With PBE, we obtain for YSc2N3 (P2_1/m) a volume of 12.6 Å³/atom.
Calculations on Ti2CoCu (P4/mmm) (+1% uniaxial strain along [100]) with PET-OMat-S (machine-learned potential) yield a volume of 13.8 Å³/atom.
Calculations on 3R-CuRhO2 with SevenNet-l3i5 (machine-learned potential) yield a volume of 12.2 Å³/atom. Measurements on it find a volume of 11.71 Å³/atom (diffraction).
Calculations on V2O5 (Pbam) with PBE yield a volume of 14.6 Å³/atom. When V2O5 (Pmmn) is measured, the volume is 12.91 Å³/atom (diffraction).